First-principles data

compound	space group	system	method	remark	result	experiment
ordered In$_{0.5}$Al$_{0.5}$N	No. 160	+3% (10-10) biaxial strain, out-of-plane dimension fixed	GW (G0W0@PBE)	-	calculated min. direct gap 1.272 eV	In0.5Al0.5N (alloy, wurtzite, P63mc): optical gap 2.56 eV (film, sputtered on sapphire, degenerate n-type 10^20-10^21 cm-3, Burstein-Moss shifted)
TiAgYS$_4$	No. 74	cell parameters taken from YAgHfS$_4$	HISS	-	calculated min. direct gap 1.430 eV	-
Zr$_2$HfS$_4$Se$_2$	No. 164	-	rVV10	-	calculated min. direct gap 1.207 eV	-
PtSnS$_2$Se$_2$	No. 8	-	HSE03	-	calculated min. direct gap 1.535 eV	-
Tl2LiIrCl6	I4/m	-	LDA	-	calculated min. direct gap 1.425 eV	-
Sn$_2$HfS$_6$	No. 164	cell parameters taken from HfSn$_2$Se$_6$	r2SCAN+D3(BJ)	-	calculated min. direct gap 1.907 eV	-
Al$_2$InYN$_4$	No. 82	ε$_{biax}$ = +4.5% in the (001) plane	B3PW91	-	calculated min. direct gap 3.267 eV; total energy per atom referenced to zero strain 17.19 meV per atom; average of the two in-plane principal stresses (tension taken as positive) 4.083 GPa	-
LiVF6	C2/m	+1.2% uniaxial strain along [001]	HSE06	-	calculated min. direct gap 4.952 eV	-
In3AlP4	R3m	-	MS-PBEl	-	calculated min. direct gap 1.346 eV	In3AlP4 (alloy, P63mc): band gap 2.05 eV (nanostructure, 300 K, cathodoluminescence)
indium antimonide-I	-	+2% uniaxial deformation along [110], cell otherwise fixed	HSE06	-	calculated min. direct gap 0.184 eV; total energy per atom referenced to zero strain 4.675 meV per atom; uniaxial stress σ (positive in tension) 1.849 GPa	unstrained InSb (zinc blende, F-43m): band gap 0.17 eV (300 K, FTIR transmittance)
ordered Ba$_{0.75}$Ca$_{0.25}$Se	No. 123	-	RS-DDH	-	calculated min. direct gap 3.174 eV	-
TaLi$_3$Se$_2$Te$_2$	No. 35	-	HSE06	-	calculated min. direct gap 3.145 eV	-
thiophosphoryl fluoride	No. 31	at a pressure of 1 GPa	HSE06+D3	-	calculated min. direct gap 6.178 eV	-
GaBP$_2$	No. 115	at a pressure of 4 GPa	evGW0@r2SCAN	-	calculated min. direct gap 1.577 eV	-
ordered AlP$_{0.5}$As$_{0.5}$	No. 26	-	HSE06	-	calculated min. direct gap 2.498 eV	-
La$_2$Ba$_2$O$_5$	No. 12	-	HSE06	-	calculated min. direct gap 4.373 eV; hole eff. mass (directional harmonic avg.) 1.210 m_0	-
Al$_4$NP$_3$	No. 38	-	HSE06	-	calculated min. direct gap 0.503 eV	-
LaCaNaF$_6$	No. 143	ε$_{biax}$ = -2% in the (0001) plane	PBEsol	-	calculated min. direct gap 6.809 eV	-
HfSnO4	C2/m	-	rVV10	-	calculated min. direct gap 1.884 eV	-
ordered In$_{0.75}$Al$_{0.25}$N	No. 160	-	DD-r2SCANH+SOC	-	calculated min. direct gap 1.273 eV	-
KSbTe$_2$	No. 160	-	r²SCAN	-	calculated min. direct gap 1.433 eV	-
YbOCl	R-3m	-	LDA	4f levels left out	calculated min. direct gap 4.912 eV	-
Al4PAs2Sb	I-4	-	PBEsol	-	calculated min. direct gap 0.995 eV	-
Cu2HgSiS4	I-42m	-	HSE06	-	calculated min. direct gap 1.564 eV	-
InLa$_2$NaTe$_4$	No. 10	-	GW (G0W0@PBE)	-	calculated min. direct gap 1.321 eV	-
ZrSe3	P21/m	+2% uniaxial strain along [010]	optPBE-vdW	-	calculated min. direct gap 0.786 eV	-
PtS	P42/mmc	-	M08-HX	-	calculated min. direct gap 4.662 eV	optical gap 0.8 eV (tetragonal, B17, polycrystal)
germanium dioxide	No. 33	-	r²SCAN	-	calculated min. direct gap 4.515 eV	GeO2 (rutile, P42/mnm): band gap 4.68 eV
AlZnAsS	No. 160	ε$_{biax}$ = -1.2% in the (0001) plane	HSE06	-	calculated min. direct gap 2.285 eV	-
Ga4PAsSb2	I-4	-	HSE06	-	calculated min. direct gap 1.296 eV	-
lithium cyanide	No. 59	-	AK13	-	calculated min. direct gap 6.009 eV	-
ordered In$_{0.5}$Ga$_{0.5}$S	No. 8	cell parameters taken from InGaSe$_2$	HSEsol	-	calculated min. direct gap 2.136 eV	-